Simulation summary

When TlInTe2 (I4/mcm) is measured, the Debye temperature is 148 K (TlSe type).
Task: estimate the PET-OMAD-S (machine-learned potential) result for TlSe-type thallium indium ditelluride (space group I4/mcm).
Answer: second-order elastic constant C44 13.47 GPa, νH 0.269, polycrystalline longitudinal elastic wave velocity vl 2.327 km s⁻¹, shear sound speed (polycrystalline) 1.307 km s⁻¹ and θD from elastic constants 137.1 K

Q: What does PET-OMAD-S (machine-learned potential) give for In₂PN (space group R3m)?
A: The second-order elastic constant C44 is 27.72 GPa, the νH is 0.326, the estimated Vickers hardness (empirical correlation) is 5.094 GPa, the polycrystalline longitudinal elastic wave velocity vl is 4.803 km s⁻¹, the shear sound speed (polycrystalline) is 2.443 km s⁻¹ and the θD from elastic constants is 299.4 K.

Task: estimate the PET-OMat-S (machine-learned potential) result for Cu₂AgNi (space group P4/mmm).
Answer: second-order elastic constant C44 77.37 GPa, νH 0.350, polycrystalline longitudinal elastic wave velocity vl 4.668 km s⁻¹, shear sound speed (polycrystalline) 2.241 km s⁻¹ and θD from elastic constants 319.3 K

As measured, Rb (Im-3m) has a C44 of 1.71 GPa (cubic, single crystal, 170 K) and a plasma energy of 3.65 eV (from optical plasma edge, core polarisation neglected).
Q: What does r²SCAN give for body-centered cubic rubidium?
A: The second-order elastic constant C44 is 1.89 GPa, the direction-averaged Drude plasma frequency is 3.830 eV and the directionally averaged resistivity–mean free path product is 26.35 10⁻¹⁶ Ω m².

Q: What does PET-OMAD-S (machine-learned potential) give for HgCdTe₂ (space group R3m)?
A: The second-order elastic constant C44 is 8.70 GPa, the νH is 0.376, the polycrystalline longitudinal elastic wave velocity vl is 2.777 km s⁻¹, the shear sound speed (polycrystalline) is 1.238 km s⁻¹ and the θD from elastic constants is 127.8 K.

Task: estimate the GGA-PBEsol result for antifluorite diiridium phosphide.
Answer: second-order elastic constant C44 51.88 GPa, νH 0.349, polycrystalline longitudinal elastic wave velocity vl 5.222 km s⁻¹, shear sound speed (polycrystalline) 2.516 km s⁻¹ and θD from elastic constants 348.4 K

Q: What does PET-OMAD-S (machine-learned potential) give for γ''-Ni₃Nb (space group I4/mmm)?
A: The second-order elastic constant C44 is 122.5 GPa, the νH is 0.298, the polycrystalline longitudinal elastic wave velocity vl is 6.048 km s⁻¹, the shear sound speed (polycrystalline) is 3.243 km s⁻¹ and the θD from elastic constants is 472.2 K.

As measured, K (Im-3m) has a C44 of 1.9 GPa (cubic, single crystal, 298 K, adiabatic) and a Poisson's ratio of 0.35 (bcc, 298 K, annealed).
Q: What does DFT-LDA give for body-centered cubic potassium?
A: The second-order elastic constant C44 is 3.20 GPa and the νH is 0.357.

Task: estimate the GGA-PBEsol result for magnesium germanium nitride (MgGeN₂) (space group P3m1) (+1.5% equibiaxial strain in (0001)).
Answer: second-order elastic constant C44 57.37 GPa, energy relative to the unstrained structure 5.014 meV atom⁻¹, average of the two in-plane principal stresses (tension taken as positive) 4.402 GPa, νH 0.266, polycrystalline longitudinal elastic wave velocity vl 7.142 km s⁻¹ and shear sound speed (polycrystalline) 4.032 km s⁻¹

Q: What does PET-OMAD-S (machine-learned potential) give for Mo₃Ta (space group P4/mmm)?
A: The second-order elastic constant C44 is 67.79 GPa, the νH is 0.343, the polycrystalline longitudinal elastic wave velocity vl is 5.341 km s⁻¹, the shear sound speed (polycrystalline) is 2.614 km s⁻¹ and the θD from elastic constants is 348.1 K.

When AlP (F-43m) at ambient pressure is measured, the Debye temperature is 687 K (300 K).
Task: estimate the GGA-PBEsol result for B3 aluminum phosphide (at a pressure of 2 GPa).
Answer: second-order elastic constant C44 60.29 GPa, νH 0.292, polycrystalline longitudinal elastic wave velocity vl 8.054 km s⁻¹, shear sound speed (polycrystalline) 4.364 km s⁻¹ and θD from elastic constants 534.2 K

Q: What does vdW-DF-cx give for AuAgLi2 (space group Fm-3m) (on the lattice of AuAgZn2)?
A: The second-order elastic constant C44 is 45.78 GPa and the νH is 0.320.

As measured, Ir (Fm-3m) has a C44 of 256 GPa (single crystal, 300 K), a Poisson's ratio of 0.262 (fcc, 298 K, annealed), a longitudinal speed of sound of 5.32 km/s (polycrystal) and a transverse speed of sound of 3.042 km/s (polycrystal, 293 K). As measured, Ir (Fm-3m) has a product of resistivity and mean free path of 3.8 10⁻¹⁶ Ω m² (film, 295 K, by Fuchs' model, Fuchs-Sondheimer fit of resistivity against thickness).
Q: What does GGA-PBEsol give for face-centered cubic iridium?
A: The second-order elastic constant C44 is 285.8 GPa, the direction-averaged Drude plasma frequency is 10.73 eV, the directionally averaged resistivity–mean free path product is 3.674 10⁻¹⁶ Ω m², the νH is 0.238, the polycrystalline longitudinal elastic wave velocity vl is 5.609 km s⁻¹ and the shear sound speed (polycrystalline) is 3.290 km s⁻¹.

Task: estimate the PET-OMat-S (machine-learned potential) result for HfWC (space group P3m1).
Answer: second-order elastic constant C44 92.23 GPa, νH 0.291, polycrystalline longitudinal elastic wave velocity vl 4.963 km s⁻¹, shear sound speed (polycrystalline) 2.693 km s⁻¹ and θD from elastic constants 370.0 K

In experiments on MgTiO3 (R-3), the longitudinal speed of sound is 8.38 km/s (ilmenite structure, polycrystal), the transverse speed of sound is 4.49 km/s (ilmenite structure, polycrystal) and the Debye temperature is 687 K (from elastic constants, from the density and sound velocities measured by Liebermann).
Task: estimate the PET-OMAD-S (machine-learned potential) result for ilmenite-type magnesium titanate.
Answer: second-order elastic constant C44 81.70 GPa, νH 0.279, polycrystalline longitudinal elastic wave velocity vl 8.527 km s⁻¹, shear sound speed (polycrystalline) 4.721 km s⁻¹ and θD from elastic constants 722.2 K

Q: What does PET-MAD-S 1.6 (machine-learned potential) give for SnAgAuPd₂ (space group P3m1)?
A: The second-order elastic constant C44 is 16.19 GPa, the νH is 0.419, the polycrystalline longitudinal elastic wave velocity vl is 3.455 km s⁻¹, the shear sound speed (polycrystalline) is 1.289 km s⁻¹ and the θD from elastic constants is 163.2 K.

Task: estimate the GGA-PBEsol result for Heusler InPd₂Hf.
Answer: second-order elastic constant C44 75.31 GPa and νH 0.387

Task: estimate the MACE-MPA-0 (machine-learned potential) result for MoTiN (space group I4₁md).
Answer: second-order elastic constant C44 100.3 GPa, νH 0.325, polycrystalline longitudinal elastic wave velocity vl 7.065 km s⁻¹, shear sound speed (polycrystalline) 3.596 km s⁻¹ and θD from elastic constants 521.8 K

Task: estimate the PET-MAD-S 1.6 (machine-learned potential) result for In2AlNAs2 (space group I-4m2).
Answer: second-order elastic constant C44 45.66 GPa, νH 0.300, estimated Vickers hardness (empirical correlation) 5.514 GPa, polycrystalline longitudinal elastic wave velocity vl 4.893 km s⁻¹, shear sound speed (polycrystalline) 2.614 km s⁻¹ and θD from elastic constants 311.3 K

Task: estimate the PBEsol+D3(BJ) result for GaBP₂ (space group P3m1).
Answer: second-order elastic constant C44 62.25 GPa, νH 0.223, estimated Vickers hardness (empirical correlation) 11.88 GPa, polycrystalline longitudinal elastic wave velocity vl 7.604 km s⁻¹, shear sound speed (polycrystalline) 4.538 km s⁻¹ and θD from elastic constants 600.0 K

In experiments on ReO3 (ReO3 type, Pm-3m) at ambient pressure, the C44 is 68 GPa (single crystal, 303 K, free vibration resonance) and the Debye temperature is 544 K (single crystal, 78 K, from elastic constants). In experiments on ReO3 (cubic, Pm-3m) at ambient pressure, the Poisson's ratio is 0.212 (300 K, Hill average from single-crystal elastic constants, ultrasonic pulse).
Q: What does GGA-PBEsol give for cubic ReO3 (space group Pm-3m) (at 10 GPa)?
A: The second-order elastic constant C44 is 64.43 GPa, the νH is 0.304, the polycrystalline longitudinal elastic wave velocity vl is 8.037 km s⁻¹, the shear sound speed (polycrystalline) is 4.264 km s⁻¹ and the θD from elastic constants is 605.1 K.

Q: What does GGA-PBEsol give for CdHgS₂ (space group R3m)?
A: The second-order elastic constant C44 is 14.32 GPa, the νH is 0.375, the polycrystalline longitudinal elastic wave velocity vl is 3.656 km s⁻¹, the shear sound speed (polycrystalline) is 1.636 km s⁻¹ and the θD from elastic constants is 187.5 K.

Task: estimate the SevenNet-l3i5 (machine-learned potential) result for HfMoN2 (space group P-6m2).
Answer: second-order elastic constant C44 123.5 GPa, νH 0.371, polycrystalline longitudinal elastic wave velocity vl 6.747 km s⁻¹, shear sound speed (polycrystalline) 3.059 km s⁻¹ and θD from elastic constants 461.2 K

Q: What does PET-OMAD-S (machine-learned potential) give for defect chalcopyrite cadmium thioaluminate (space group I4̄)?
A: The second-order elastic constant C44 is 31.65 GPa, the highest Gamma-point phonon wavenumber of the calculated cell is 440.7 cm-1, the νH is 0.264, the polycrystalline longitudinal elastic wave velocity vl is 4.735 km s⁻¹, the shear sound speed (polycrystalline) is 2.681 km s⁻¹ and the θD from elastic constants is 316.4 K.

Q: What does PET-MAD-S 1.6 (machine-learned potential) give for HgMgSe₂ (space group P4̄m2) (in the MgCdSe₂ lattice)?
A: The second-order elastic constant C44 is 22.57 GPa, the νH is 0.363, the polycrystalline longitudinal elastic wave velocity vl is 3.489 km s⁻¹, the shear sound speed (polycrystalline) is 1.616 km s⁻¹ and the θD from elastic constants is 179.5 K.

When Rh (Fm-3m) is measured, the C44 is 184 GPa (single crystal), the Poisson's ratio is 0.26 (fcc, 298 K, annealed), the longitudinal speed of sound is 6190 m/s, or 6.19 km/s, the transverse speed of sound is 3470 m/s and the Debye temperature is 480 K (fcc).
Task: estimate the GGA-PBE result for Rh (space group Fm-3m).
Answer: second-order elastic constant C44 183.9 GPa, νH 0.253, polycrystalline longitudinal elastic wave velocity vl 6.148 km s⁻¹, shear sound speed (polycrystalline) 3.536 km s⁻¹ and θD from elastic constants 485.3 K

Q: What does PET-MAD-S 1.6 (machine-learned potential) give for Mo₂SbP (space group P6̄m2)?
A: The second-order elastic constant C44 is 136.8 GPa, the νH is 0.239, the polycrystalline longitudinal elastic wave velocity vl is 6.042 km s⁻¹, the shear sound speed (polycrystalline) is 3.540 km s⁻¹ and the θD from elastic constants is 456.0 K.

In experiments on AgInTe2 (I-42d), the longitudinal speed of sound is 3.159 km/s (diamond-like, ceramic, ultrasonic resonance interference), the transverse speed of sound is 1.5 km/s (at room temperature, by ultrasonic pulse-echo, on a polycrystal) and the Debye temperature is 156 K (chalcopyrite, calorimetric, 0 K value, low-temperature specific heat).
Q: What does PET-OMAD-S (machine-learned potential) give for AgInTe2 (space group I-42d)?
A: The second-order elastic constant C44 is 22.17 GPa, the νH is 0.323, the polycrystalline longitudinal elastic wave velocity vl is 3.207 km s⁻¹, the shear sound speed (polycrystalline) is 1.639 km s⁻¹ and the θD from elastic constants is 170.1 K.

In experiments on unstrained AuAl2 (Fm-3m), the Debye temperature is 192 K (from 197Au recoil-free fraction, Mössbauer recoil-free fraction).
Task: estimate the GGA-PBEsol result for AuAl2 (space group Fm-3m) (on the lattice of PtAl2).
Answer: second-order elastic constant C44 54.58 GPa, νH 0.366, polycrystalline longitudinal elastic wave velocity vl 5.017 km s⁻¹, shear sound speed (polycrystalline) 2.303 km s⁻¹ and θD from elastic constants 300.2 K

Q: What does GGA-PBEsol give for Heusler AlCu₂Zr (space group Fm3̄m)?
A: The second-order elastic constant C44 is 68.38 GPa, the νH is 0.336, the polycrystalline longitudinal elastic wave velocity vl is 5.505 km s⁻¹, the shear sound speed (polycrystalline) is 2.733 km s⁻¹ and the θD from elastic constants is 372.6 K.

Task: estimate the GGA-PBEsol result for Cd₂CaSb₂ (space group P3̄m1).
Answer: second-order elastic constant C44 13.22 GPa, νH 0.314, polycrystalline longitudinal elastic wave velocity vl 3.419 km s⁻¹, shear sound speed (polycrystalline) 1.781 km s⁻¹ and θD from elastic constants 195.5 K

Task: estimate the DFT-LDA result for MoRu2Al (space group Fm-3m).
Answer: second-order elastic constant C44 121.8 GPa, νH 0.339, polycrystalline longitudinal elastic wave velocity vl 6.456 km s⁻¹, shear sound speed (polycrystalline) 3.184 km s⁻¹ and θD from elastic constants 445.8 K